PBEsol gives Li2ClI (P3m1) a lowest zone-center optical phonon frequency (negative if imaginary) of 53.93 cm^-1.

LDA gives CdMnTe2 (No. 8) a direction-averaged hole mass m_h (harmonic mean) of 0.493 mₑ and a maximum spin magnetic moment on a single atom of 4.050 μ_B.

SevenNet-l3i5 (machine-learned potential) gives VZrN2Cl (No. 22) a ΔE_f of -0.8 eV atom⁻¹.

MEAM (force field) gives Co (I-43m) a volume per atom of 11 A^3/atom. Measurements on Co (Fm-3m) find a volume of 11.17 Å³/atom (diffraction).

r2SCAN predicts that ordered PbGe0.5Sn0.5 (No. 160) (remark: doubtful: it includes the strain energy of another functional's geometry) has a ΔE_f of 0.2 eV atom⁻¹.

PBEsol predicts that ordered In0.25Ga0.75N (No. 156) has a unit-cell parameter a of 3.264 Å, a c of 10.71 Å, a calculated density of 6.386 g/cm^3 and an average nearest-neighbor distance of 1.962 Å.

SCAN gives RhNi5Cu2Al8 (No. 65) a D(E) averaged from about 0.4 eV below to about 0.4 eV above E_F of 0.353 states/eV per atom.

MACE-MPA-0 (machine-learned potential) gives Pd2GeSi2 (No. 139) (remark: doubtful: it relaxed to a cell whose proportions differ from the given one's by over 8%) a compression modulus of 115 GPa.